According to DFT-r2SCAN, CrK2O3 in Cmc2_1, no. 36 (element: O) has a formation energy of a surface O vacancy of 4.59 eV.
At the r2SCAN+rVV10 level, CrBiO3 in Pnma, no. 62 shows a D_calc of 8.92 g/cm3, an E_hull (compound itself excluded from the hull) of 4 meV per atom and a cohesive energy of 4.88 eV per atom. When CrBiO3 (perovskite, C2/c) is measured, the density is 8.715 g/cm³ (from unit-cell volume).
At the r2SCAN+rVV10 level, BaBiO4B in Pnma, no. 62 shows a volume of 15.1 Å³ per atom.
According to r2SCAN+rVV10, the (110) surface of Ga4GeSb2Te in I-42m, no. 121 has a surface energy σ of 0.70 J m⁻².
According to r2SCAN+rVV10, the (103) surface of Au2BaS2 in I4_1/amd, no. 141 (another termination) has a surface energy σ of 0.63 J m⁻².
At the DFT-r2SCAN level, the (01-1) surface of PdCa35N12Te18 in P1, no. 1 (remark: may be polar) shows a surface energy σ of 0.75 J m⁻².
At the DFT-r2SCAN level, the (210) surface of Co2CrAl in Fm-3m shows a WF of 4.27 eV.
At the r2SCAN+rVV10 level, α-SnS in Pnma, no. 62 shows a total magnetic moment per atom of 0.00 μ_B/atom.
According to DFT-r2SCAN, a single arsenic impurity atom in Ti3ZnN2 in P6_3/mmc, no. 194 has a N-site substitutional solution enthalpy of As of 1.82 eV, a heat of solution of arsenic on the nitrogen sublattice at the solubility limit of 3.61 eV and an As_N defect relaxation volume ΔV_rel of 13.5 Å³.
According to DFT-r2SCAN, Sr2GeO4 in I4/mmm, no. 139 has a D_calc of 5.70 g/cm3, an E_hull (compound itself excluded from the hull) of 75 meV per atom and a cohesive energy of 5.36 eV per atom.
At the RPBE level, the (001) surface of Pd5ZrSi in P4/mmm, no. 123 (slab: large) shows an adsorption energy of atomic hydrogen at the GGA-RPBE level of -0.29 eV, a RPBE-calculated adsorption energy E_ads for CO of -0.62 eV and a RPBE-calculated ΔE_ads(H) − ΔE_ads(CO) of 0.33 eV.
According to DFT-r2SCAN, the (131) surface of Zr6N5 in C2/m, no. 12 has a surface energy σ of 1.56 J m⁻².
According to an optimally tuned hybrid (PBE-based, with a spin-orbit correction), Ti3La4O12 in R-3, no. 148 has a calculated energy difference ΔE_g between the smallest direct and fundamental band gaps using the optimally tuned (OT) hybrid of 0.00 eV.
At the r2SCAN+rVV10 level, 1T'-TaTe2 shows an elongation of the equilibrium crystal habit of 1.03, a flatness of the equilibrium crystal shape of 2.38, a percentage area of the main crystallographic form in the equilibrium habit of 47 %, a weighted surface energy of the Wulff shape of 0.38 J m⁻², a nanoparticle formation energy (size 5 nm) of -0.330 eV per atom and a sphericity of the equilibrium crystal shape of 0.79.
At the a search for hops corrected in HSE06 (with a learned potential, which alone relaxed some or all structures) level, huanzalaite (WMgO4) (ion: O, by: vacancy, directions: 3) (remark: here with no correction for the supercell's size) shows an E_m(V_O) for 3D percolation (HSE06) of 2.85 eV.
According to DFT-HSE06, Al8C32AsN15H32Br24 in P1, no. 1 has a calculated band-gap energy (incl. SOC) of 3.18 eV.
According to DFT-HSE06, LaRb3Sb2O6 in P-3m1, no. 164 has a calculated smallest direct band-gap energy E_g,dir of 4.34 eV, a D_calc of 4.69 g/cm3 and an E_hull (compound itself excluded from the hull) of -55 meV per atom.
According to DFT-r2SCAN, AgCuCdSnSe4 in I-4 has a formation energy from the elements of -0.42 eV per atom.
At the DFT-PBEsol level, AuLa4 in I4/m, no. 87 shows a formation energy from the elements of -0.29 eV per atom.
According to HSEsol, Zr7Sr2O16 in R-3, no. 148 has a calculated smallest direct band-gap energy E_g,dir of 5.88 eV, a calculated band-gap energy (incl. SOC) of 5.70 eV, a D_calc of 5.74 g/cm3 and an E_hull (compound itself excluded from the hull) of -8 meV per atom.
At the an optimally tuned hybrid with spin-orbit coupling level, Ga2Zn2O5 in R3m, no. 160 shows a calculated energy band gap of 3.77 eV.
According to an estimate of Ce³⁺'s light (r2SCAN+U ΔSCF and a learned potential's force constants, scaled to measurement), SrBaSiS4 in P2_1/m, no. 11 has an estimated Ce³⁺ 5d–4f photoluminescence (PL) energy of 2.65 eV.
At the RPBE level, the (11-20) surface of AlInAs2 in R3m, no. 160 (remark: relaxed again to a volume 10% larger than its try's) shows an adsorption energy of atomic hydrogen at the GGA-RPBE level of 0.57 eV.
At the DFT-r2SCAN level, the (101) surface of alpha-NbO2 in I41/a (remark: perhaps lowered by a distortion) shows a surface energy σ of 1.29 J m⁻².
At the r2SCAN+rVV10 level, Co7Fe in Fm-3m, no. 225 shows a calculated energy band gap of 0.00 eV.
According to G0W0 with spin-orbit coupling, BeGeN2 in I-42d, no. 122 has a calculated energy band gap of 4.99 eV. In the lab, BeGeN2 (Pmc21) shows a band gap of 4.9 eV (powder, diffuse reflectance).
At the DFT-r2SCAN level, Cu2Al3 in P-3m1 shows a formation energy from the elements of -0.19 eV per atom.
According to r2SCAN+rVV10, Zr4PSe5 in C2/m, no. 12 has a volume of 23.1 Å³ per atom.
According to r2SCAN+rVV10, Hf3Ge2 in P4/mbm has a formation energy from the elements of -0.79 eV per atom.
At the DFT-r2SCAN level, TaZr2C2 in C2/c, no. 15 shows an elongation of the equilibrium crystal habit of 1.06, a flatness of the equilibrium crystal shape of 1.02, a percentage area of the main crystallographic form in the equilibrium habit of 58 %, a weighted surface energy of the Wulff shape of 2.097 J m⁻², a nanoparticle formation energy (size 5 nm) of -0.541 eV per atom and a sphericity of the equilibrium crystal shape of 0.85.
According to G0W0@r2SCAN (with r2SCAN's spin-orbit coupling added), GeSb2Se4 in R-3m, no. 166 has a calculated direct bandgap E_g,dir (G0W0 with SOC) of 0.41 eV and a calculated energy of the minimum direct gap above E_g in G₀W₀ with SO coupling of 0.00 eV.
At the r2SCAN+U level, MnNa2GeO4 in Pc, no. 7 shows a volume of 13.9 Å³ per atom.